DFT results

r2SCAN+U+rVV10 gives monoclinic V2O5 [P2_1/m, No. 11] (ISPIN = 1) a volume per atom of 12.2 Å³/atom. When V2O5 (Pmmn) is measured, the volume is 12.80 Å³/atom (292 K, diffraction).